DFT results

In experiments on TaC (Fm-3m), the volume is 11.04 Å³/atom (diffraction).
Q: What does r²SCAN give for tantalum(IV) carbide (R-3m, #166)?
A: The cell volume per atom is 11.1 Å³/atom.

Q: What does r²SCAN give for intermetallic Lu4Cu3ZnSn4 (P3m1, #156)?
A: The cell volume per atom is 20.6 Å³/atom.

Q: What does r²SCANh give for HgTi2O5 (mercury titanium oxide) (P-1, #2)?
A: The cell volume per atom is 12.9 Å³/atom.

Q: What does r²SCAN give for LiBa3Nb2O5(BO3)2F (Imm2, #44)?
A: The cell volume per atom is 13.5 Å³/atom.